Within DFT-PBEsol, a neutral Cu interstitial (Cuᵢ) in Mg₂STe in R3m (pure-element reservoirs, 64-atom supercell) is found to have an E_f of 1.86 eV.

A sheet of ZrSnS4 in P21/m (2 layers) was studied in TASK, where its IP equals 7.10 eV.

A two-dimensional structure of nickel phosphorus triselenide (NiPSe₃) in C2/m (1L) was studied in r2SCAN+rVV10 (remark: not the ground state), where its E_vac − E_CBM equals 4.67 eV.

A15 AuTa₃ was studied in DFT-r2SCAN, where its lattice parameter a equals 5.210 Å. Measurements on it find a = 5.222 Å (Cr3Si type).

P substituting for O (P_O) (site 2 of 4) in monoclinic lanthanum vanadate (1-in-16 replacement) was studied in DFT-HSE06, where its calculated maximum bandgap in the neighbourhood of the Fermi energy equals 2.145 eV, its calculated gap between the highest occupied and lowest unoccupied levels equals 2.145 eV, its M_tot per cell equals 1 μ_B and its largest local spin magnetic moment μ_spin equals 0.649 μ_B. As measured, undoped LaVO4 (monoclinic monazite, P21/c) has a band gap of 3.5 eV (powder).

A neutral vacancy on the N sublattice (VN) (next to 5 Ti and 1 Zr) in Ti₃ZrN₂ in Amm2 (calculated in a cell of 24 atoms) was studied in DFT (LDA), where its average DOS within approximately ±0.4 eV of the Fermi level equals 0.670 states/eV per atom.

Within DFT (LDA), the (100) surface plane of IrBaGe in P4/nmm (10.5 Å slab) (remark: doubtful: it includes the strain energy of another functional's geometry) is found to have a γ_surf of 1.00 J/m^2.

IrCr₃ in Immm was studied in rMS-RPBEl, where its volume per atom equals 12.1 Å3/atom. In experiments on IrCr3 (Pm-3n), the volume is 12.71 Å³/atom (diffraction).

Al₂In₃P₅ in C2/m was studied in DFT-HSE06, where its average DOS within approximately ±0.2 eV of the Fermi level equals 0.333 states/eV per atom.

Within DFT-r2SCAN, a neutral vacancy on the Fe sublattice (VFe) (next to 4 Al and 4 Fe) in AlFe₂Mn in F4̄3m (calculated in a cell of 32 atoms) is found to have an average DOS within approximately ±0.4 eV of the Fermi level of 0.815 states/eV per atom and a degree of spin polarisation around EF of 1.76 %.

A neutral Hf-on-Zr antisite defect (HfZr) in ZrHf₂S₄Te₂ in P3m1 (calculated in a cell of 36 atoms) was studied in optB88-vdW, where its average DOS within approximately ±0.4 eV of the Fermi level equals 0.225 states/eV per atom.

Within r2SCAN+rVV10, a neutral Ga-on-Rh antisite (8-fold site) in CrRh4Ga3 in R-3m (32-atom cell) is found to have an average DOS within approximately ±0.4 eV of the Fermi level of 0.462 states/eV per atom, a degree of spin polarisation around EF of 36.57 %, a M_tot per cell of 14.41 μ_B and a largest local spin magnetic moment μ_spin of 3.215 μ_B.

The (111) surface of NbRh3 in Pm-3m (4.4 Å film) was studied in HSE12+SOC, where its E_vac − EF equals 4.79 eV.

The (100) surface plane of HgK₂SeTe in P2₁/m (15.9 Å slab) was studied in DFT-PBEsol, where its E_vac − E_CBM equals 2.91 eV.

Within DFT-PBEsol, the (110) surface plane of zircon-type scandium arsenate in I4₁/amd (7.1 Å slab) is found to have an IP of 7.82 eV.

The (001) surface plane of BiYO₄ in P2/c (10.9 Å slab) was studied in DFT (LDA) (remark: doubtful: it includes the strain energy of another functional's geometry), where its γ_surf equals 1.47 J/m^2.

The (010) surface plane of ZnMg₃Ca in P2₁/m (6.4 Å slab) was studied in r2SCAN+D3(BJ) (remark: doubtful), where its average DOS within approximately ±0.2 eV of the Fermi level equals 0.511 states/eV per atom.

Within DFT-HSE06, a neutral vacancy on the S sublattice (VS) (site 3 of 3) in Zn₃Cd₃TeS₃Se₂ in Cm (calculated in a cell of 36 atoms) is found to have a calculated maximum bandgap in the neighbourhood of the Fermi energy of 2.081 eV and a calculated gap between the highest occupied and lowest unoccupied levels of 2.081 eV.

Ge substituting for vanadium (Ge_V) (5-fold site) in lithium trivanadate (LiV₃O₈) in P2₁/m (1-in-12 replacement) was studied in r2SCAN+D3(BJ), where its M_tot per cell equals 1 μ_B and its largest local spin magnetic moment μ_spin equals 0.791 μ_B.

Within r2SCAN+rVV10, scheelite-type yttrium orthovanadate is found to have an enthalpy of formation of -3.34 eV atom⁻¹.

Within DFT-HSE06, the (100) surface plane of MgCaSrAsSb in Cmc2₁ (6.7 Å slab) is found to have a calculated Eg^dir of 0.709 eV.

Nb substituting for Ta (next to 4 Mo and 4 W) in Ta4W3Mo in Pmmm (1 in 16) was studied in OFR2, where its average DOS within approximately ±0.4 eV of the Fermi level equals 0.797 states/eV per atom.

Within DFT-r2SCAN, PtIr in I4₁/amd is found to have an enthalpy of formation of 0.07 eV atom⁻¹.

Within MACE-MPA-0 (machine-learned potential), Al₈Cu₃Ag₂ in Cmmm is found to have a wavenumber of the lowest-lying optical phonon at the Brillouin zone centre (negative if imaginary) of 36.96 1/cm.